Task: estimate the WC result for TiCu₂Al [F-43m].
Answer: DOS within ~0.2 eV of EF 0.578 states/eV per atom and mean Fermi speed 3.326 10⁵ m/s

Q: What does DFT (r2SCAN) give for Er₃InO [Pm-3m]?
A: The DOS within ~0.2 eV of EF is 1.412 states/eV per atom, the spin polarization P close to the Fermi level is -72.11 % and the largest atomic spin magnetic moment is 2.611 μ_B.

Task: estimate the LDA+SOC result for PdAuIn2 [P-3m1].
Answer: DOS within ~0.2 eV of EF 0.422 states/eV per atom and mean Fermi speed 8.879 10⁵ m/s

Task: estimate the r2SCAN-L result for Pd₂CuSn [P4/mmm].
Answer: DOS within ~0.2 eV of EF 0.418 states/eV per atom and mean Fermi speed 6.547 10⁵ m/s

Q: What does DFT (r2SCAN) give for TaFeRh2 [P4/mmm]?
A: The DOS within ~0.2 eV of EF is 0.449 states/eV per atom, the mean Fermi speed is 4.659 10⁵ m/s, the spin polarization P close to the Fermi level is -68.03 % and the largest atomic spin magnetic moment is 2.847 μ_B.

In the lab, CoPt (P4/mmm) shows an ordered moment of 1.7 μB (for Co, on a powder).
Q: What does DFT (PBEsol) give for CoPt [Pmma]?
A: The DOS within ~0.2 eV of EF is 1.024 states/eV per atom, the mean Fermi speed is 3.184 10⁵ m/s, the spin polarization P close to the Fermi level is -59.71 % and the largest atomic spin magnetic moment is 1.916 μ_B.

Q: What does r2SCAN-L give for Ni₂Ga₂Sn [P-3m1] (-3% biaxial strain in the (0001) plane)?
A: The DOS within ~0.2 eV of EF is 0.267 states/eV per atom, the E_strained − E_unstrained is 19.59 meV per atom and the mean in-plane stress (negative in compression) is -6.081 GPa.

Task: estimate the DFT (PBEsol) result for Sc₃CoAl₃Ge₂ [P-62m] (+1.5% biaxial strain in the (10-10) plane).
Answer: DOS within ~0.2 eV of EF 0.322 states/eV per atom, E_strained − E_unstrained 5.412 meV per atom and mean in-plane stress (negative in compression) 3.380 GPa

Q: What does DFT (PBEsol) give for TaSiP [P4/nmm] (on the lattice of TaSiAs)?
A: The DOS within ~0.2 eV of EF is 0.251 states/eV per atom, the polarization-averaged intraband plasma energy is 2.647 eV, the ab-plane unscreened plasma frequency is 2.602 eV, the free-carrier plasma energy in the c direction is 2.735 eV, the orientation-averaged ρλ product is 30.46 10⁻¹⁶ Ω m² and the ρλ perpendicular to the c-axis is 30.14 10⁻¹⁶ Ω m².

Q: What does vdW-DF give for Ga₄NPAs₂ [Amm2]?
A: The DOS within ~0.2 eV of EF is 0.088 states/eV per atom.

Q: What does revTPSS give for BaScGeF [P4/nmm] (on the lattice of BaAlGeF)?
A: The DOS within ~0.2 eV of EF is 0.456 states/eV per atom.

Task: estimate the DFT (PBEsol) result for Hf₂ZrGa₃ [Cmmm] (+2.25% biaxial strain in the (001) plane).
Answer: DOS within ~0.2 eV of EF 0.717 states/eV per atom, E_strained − E_unstrained 10.24 meV per atom and mean in-plane stress (negative in compression) 3.945 GPa

Q: What does DFT (r2SCAN) give for Sn₂Ge₃C [P3m1] (+2.4% biaxial strain in the (10-10) plane, other dimensions held)?
A: The DOS within ~0.2 eV of EF is 0.109 states/eV per atom, the E_strained − E_unstrained is 13.63 meV per atom and the mean in-plane stress (negative in compression) is 3.812 GPa.

Task: estimate the BEEF-vdW result for ScTi3 [P63/mmc].
Answer: DOS within ~0.2 eV of EF 1.046 states/eV per atom

Task: estimate the MS2 result for CaFe₂Al₃ [P4/mmm] (+3.38% shear strain between [110] and [001]).
Answer: DOS within ~0.2 eV of EF 0.463 states/eV per atom, spin polarization P close to the Fermi level -10.60 % and largest atomic spin magnetic moment 2.152 μ_B

Q: What does mBEEF give for BaMgIn₃ [I-4m2]?
A: The DOS within ~0.2 eV of EF is 0.324 states/eV per atom.

Q: What does optB86b-vdW give for Al₄In₃Ga [P4/mmm]?
A: The DOS within ~0.2 eV of EF is 0.436 states/eV per atom.

Task: estimate the DFT-LDA result for RbAgAlF₆ [C2].
Answer: DOS within ~0.2 eV of EF 0.897 states/eV per atom

Q: What does optB88-vdW give for In₄NAs₃ [R3m] (-1.6% biaxial strain in the (0001) plane)?
A: The DOS within ~0.2 eV of EF is 0.120 states/eV per atom, the E_strained − E_unstrained is 4.533 meV per atom and the mean in-plane stress (negative in compression) is -1.754 GPa.

Q: What does DFT-LDA give for PtRh₂Zn [Cmmm]?
A: The DOS within ~0.2 eV of EF is 0.888 states/eV per atom and the mean Fermi speed is 4.411 10⁵ m/s.

Q: What does DFT-LDA give for WRh [Pmma]?
A: The DOS within ~0.2 eV of EF is 0.741 states/eV per atom and the mean Fermi speed is 5.014 10⁵ m/s.

Q: What does rSCAN give for VAu₄ [I4/mmm] (-1.5% biaxial strain in the (001) plane)?
A: The DOS within ~0.2 eV of EF is 0.608 states/eV per atom.

Task: estimate the DFT (r2SCAN) result for NiSiGe [F-43m].
Answer: DOS within ~0.2 eV of EF 0.302 states/eV per atom, mean Fermi speed 7.762 10⁵ m/s, polarization-averaged intraband plasma energy 6.167 eV and orientation-averaged ρλ product 11.58 10⁻¹⁶ Ω m²

Task: estimate the DFT-LDA result for Lu₂Ir₃Ga [R-3m].
Answer: DOS within ~0.2 eV of EF 0.558 states/eV per atom

Task: estimate the r2SCAN+rVV10 result for Ti₄AuAsC₂ [P-6m2].
Answer: DOS within ~0.2 eV of EF 0.669 states/eV per atom

Q: What does hybrid DFT (HSE06) give for BaPdLi2 [R-3m] (on the lattice of BaPdAg2)?
A: The DOS within ~0.2 eV of EF is 0.500 states/eV per atom and the mean Fermi speed is 4.344 10⁵ m/s.

Task: estimate the HISS result for GdAgO [P4/nmm].
Answer: DOS within ~0.2 eV of EF 0.102 states/eV per atom, spin polarization P close to the Fermi level 21.11 %, GH 29.54 GPa, E_Hill 77.23 GPa, C11 131.3 GPa and C12 58.58 GPa

Task: estimate the DFT (PBEsol) result for PtAu₄ [I4/m] (+1.5% biaxial strain in the (100) plane).
Answer: DOS within ~0.2 eV of EF 0.330 states/eV per atom, E_strained − E_unstrained 2.455 meV per atom and mean in-plane stress (negative in compression) 1.492 GPa

Q: What does TM give for Ta₃Pd [Cmmm]?
A: The DOS within ~0.2 eV of EF is 0.972 states/eV per atom and the mean Fermi speed is 3.959 10⁵ m/s.

Q: What does DFT (r2SCAN) give for Ti₃SSe₃Te₂ [P3m1]?
A: The DOS within ~0.2 eV of EF is 0.329 states/eV per atom.

Q: What does BEEF-vdW give for VPSe [Immm]?
A: The DOS within ~0.2 eV of EF is 0.792 states/eV per atom, the spin polarization P close to the Fermi level is 23.63 % and the largest atomic spin magnetic moment is 0.378 μ_B.

Q: What does DFT (r2SCAN) give for Sr2Au2ZnSi5 [Amm2] (-0.5% uniaxial strain along [100])?
A: The DOS within ~0.2 eV of EF is 0.349 states/eV per atom, the E_strained − E_unstrained is 0.155 meV per atom and the uniaxial stress (+ tensile, − compressive) is -0.363 GPa.